DFT results

| formula | symmetry | case | functional | remark | result | measured |
|---|---|---|---|---|---|---|
| LaB6 (lanthanum hexaboride) | #221 | (110) facet, 11.7 Å slab | GGA-PBE | - | workfunction 4.96 eV | work function = 2.5 eV (single crystal, (110) face, 298 K, clean, photoelectron spectroscopy) |
| WAsBr | - | Te substituting for As in a sheet, under +2% of biaxial strain in its plane, 1 in 12 | LAK | doubtful | workfunction 4.90 eV | - |
| SrGa2Se4 | Cccm | neutral Ar interstitial, 28-atom cell | HSE06@PBE | - | theoretical maximum bandgap in the neighbourhood of the Fermi energy 2.770 eV; theoretical highest occupied to lowest unoccupied eigenvalue gap 2.770 eV | - |
| FeNiB2(010) | #11 | 6.0 Å slab | GGA-PBEsol | doubtful | specific surface energy 3.31 J/m2 | - |
| lonsdaleite (C) | P63/mmc | neutral F interstitial, 72-atom cell, from the pure elements | r²SCAN+rVV10 | doubtful: it includes the strain energy of another functional's geometry | defect formation energy 12.03 eV | - |
| hcp aluminum | - | - | LDA | - | volume per atom 15.8 Å^3/atom | Al (Fm-3m): volume = 16.41 Å³/atom (diffraction) |
| MgAl2 | #141 | Zn_{Al} center, +1.5% (001) epitaxial strain, dopant fraction 1/16 | GGA-PBE | - | density of states within about 0.4 eV of the Fermi energy 0.403 states/eV per atom | - |
| Zn2SSe(10-10) | #186 | 16.8 Å slab | LDA | doubtful: it includes the strain energy of another functional's geometry | specific surface energy 0.61 J/m2 | - |
| Ti2AlN | P63/mmc | - | GGA-PBE | - | lattice parameter a 2.994 Å; unit-cell parameter c 13.63 Å | a = 2.98, c = 13.61 Å (MAX phase) |
| Cd2ZnS2Se(010) | #8 | 4.0 Å slab | LDA | - | specific surface energy 0.44 J/m2 | - |
| MgGeO3 (magnesium metagermanate) | #12 | (001) facet, 11.8 Å slab | GGA-PBE | - | specific surface energy 0.85 J/m2 | - |
| MgAg | #156 | neutral V_{Mg} center (site 1 of 6), 48 atoms per supercell | GGA-PBE | doubtful | density of states within about 0.4 eV of the Fermi energy 0.288 states/eV per atom | - |
| niggliite (PtSn) | - | (11-20) facet, 4.1 Å slab | r²SCAN | - | workfunction 4.84 eV | - |
| Li2TaNbO6 | Amm2 | (010) surface, 13.1 Å film | LDA | doubtful: it includes the strain energy of another functional's geometry | specific surface energy 0.32 J/m2 | - |
| NbW2Mo2C5 | #156 | Ti_{W} center (site 2 of 2), on 1 of 8 sublattice sites | r²SCAN | - | lattice parameter a 2.940 Å; unit-cell parameter c 14.17 Å; average distance from the dopant site to its 6 nearest neighbors 2.222 Å; change in cell volume per atom 0.104 % | - |
| CrB-type tantalum monoboride | - | neutral V_{B} center, 28-atom supercell, Ta-rich conditions | SevenNet-0 (machine-learned potential) | - | defect formation energy 0.32 eV | - |